DFT results

| Crystal | Space group | System | Method | Remark | Result | experiment |
|---|---|---|---|---|---|---|
| GeCu3O4 | Pc | - | SevenNet-0 (machine-learned potential) | without LO-TO splitting | ω_max(Γ) 712 cm^-1 | - |
| C5H10N10S2 | P-1 | - | rVV10 | - | E_form 0.17 eV/atom | - |
| C28H26Si2 | P-1 | - | r2SCAN+D3(BJ) | - | E_form -0.03 eV/atom | - |
| RuCo3NiAg3 | P1 | P1 order with 53% unlike pairs | GGA-PBEsol | - | DOS near EF (about ±0.4 eV) 1.076 states/eV per atom; spin polarization near the Fermi level -51.85 %; largest local magnetic moment (spin contribution) 1.809 μB; total energy with respect to the P1 configuration with 40% unlike-atom pairs 10.53 meV/atom | - |
| Hf2FeIr2NiAl2 | P-4m2 | - | r²SCAN | - | bulk modulus K 195 GPa | - |
| PbGe2Te3 | P21/m | - | GGA-PBEsol | - | mean distance between the tellurium site and the 6 closest atoms 3.066 Å | - |
| Hf3S5Se | Cm | +0.75% shear strain between [010] and [100] | HSE06+D3 | - | calculated minimum direct energy gap 1.909 eV; direction-averaged hole mass mh (harmonic mean) 0.343 m_0; strain energy 0.078 meV/atom; shear stress component 0.135 GPa | unstrained Hf3S5Se (alloy, P-3m1): band gap 1.73 eV (300 K, optical absorption edge) |
| SrCu2S4 | I4_1/a | - | r²SCAN | - | E_form -0.74 eV/atom | - |
| Ti2Pd4Ni2B | I4/mmm | - | GGA-PBEsol | - | E_form -0.38 eV/atom | - |
| HfTi2Ga4 | Immm | - | GGA-PBEsol | - | DOS near EF (about ±0.2 eV) 0.463 states/eV per atom | - |
| Zr2PtNiSi4 | Pm | +3% biaxial strain in the (100) plane | GGA-PBEsol | - | volume per atom 16.0 Å3/atom | - |
| B5AlN4As2 | R3 | - | MACE-MPA-0 (machine-learned potential) | without LO-TO splitting | ω_max(Γ) 765 cm^-1 | - |
| Zr4VMo5Ir2 | Amm2 | +1.2% shear strain between [100] and [001] | GGA-PBEsol | - | DOS near EF (about ±0.4 eV) 0.820 states/eV per atom; strain energy 0.504 meV/atom; shear stress component 0.786 GPa | - |
| RbHg4P3 | R-3m | - | MACE-MPA-0 (machine-learned potential) | - | stiffness matrix element C44 8.88 GPa; ν_VRH 0.328; longitudinal sound velocity vl (polycrystalline) 2.591 km s⁻¹; transverse sound velocity vt of the polycrystalline aggregate 1.310 km s⁻¹; θD from elastic constants 145.4 K | - |
| AgH2OCl | Pmma | -1% biaxial strain in the (001) plane | DD-r2SCANH | - | strong-absorption onset (α = 10 μm⁻¹) 6.446 eV; reflectivity at 589 nm 6.772 %; 589 nm refractive index 1.704; absorption index k at 589 nm 0.000; 193 nm refractive index 2.109; absorption index k at 193 nm 0.145 | - |
| ScTi2In3 | Cmmm | - | PET-MAD-S 1.6 (machine-learned potential) | - | E_form -0.30 eV/atom | - |